MgHfIrAl (#216) by PBE0 -> volume 16.2 Å3/atom
MgZn4S3Te2 (#44) by DFT-HSE06 -> volume 24.0 Å3/atom
Pt2Cu5Ni (#139) by DFT-HSE06 (remark: doubtful: a missing or small moment may come from starting with too little spin, or none) -> volume 12.6 Å3/atom
In3GaAlP5 (#160) by GFN1-xTB (tight binding) -> volume 24.5 Å3/atom
PdPt5Ag2 (Immm), +1.6% uniaxial strain along [001] by rMS-RPBEl -> volume 15.4 Å3/atom
CaAgCuSi2 (I-4m2) by AM05 -> volume 17.2 Å3/atom
CsLiHgSe2 (#119) by PET-MAD-S 1.6 (machine-learned potential) -> volume 29.0 Å3/atom
ZnO (#156) by DFT-r2SCAN -> volume 11.8 Å3/atom; vs expt.: ZnO (P63mc): volume = 11.90 Å³/atom (298 K, diffraction)
Ta2W4Ru (#166) by PET-OMat-S (machine-learned potential) -> volume 16.4 Å3/atom
Hf2ZrGa3 (#65), +1.5% equibiaxial strain in (001) by DFT-r2SCAN -> volume 18.5 Å3/atom
Ti3VCN (#44) by MACE-MPA-0 (machine-learned potential) -> volume 12.5 Å3/atom
GeBi2S2Te2 (#160) by DFT (LDA) -> volume 26.6 Å3/atom
BaSrScNbO6 (Cm), -0.5% biaxial strain in the (001) plane by PET-MAD-S 1.6 (machine-learned potential) -> volume 13.5 Å3/atom
RuZn2Al6 (P-62m) by DFT-PBEsol -> volume 15.2 Å3/atom
LaYSc2Au4Al4 (#12) by DFT-HSE06 -> volume 20.7 Å3/atom
RuCu8 (#139), external pressure of 9 GPa by HISS -> volume 11.5 Å3/atom
Si2Se2SO (#5) by MACE-MPA-0+D3(BJ) (machine-learned potential) -> volume 21.8 Å3/atom
LuRuIn5 (#123) by DFT-r2SCAN -> volume 22.4 Å3/atom
CoPdNi4 (#65), +2.25% equibiaxial strain in (001) by DFT-HSE06 (remark: doubtful: it relaxed to a cell whose proportions differ from the given one's by over 8%) -> volume 12.5 Å3/atom
Zr2AuGa (#139) by DFT (LDA) -> volume 18.0 Å3/atom
HfNi4Pt (F-43m) by DFT-r2SCAN -> volume 12.5 Å3/atom
Zr2NbAu (#123) by DFT (LDA) -> volume 18.9 Å3/atom
LaNbSe4 (#88) by TM -> volume 28.1 Å3/atom
Sr2ZrPbO6 (#6) by DFT-PBEsol -> volume 18.8 Å3/atom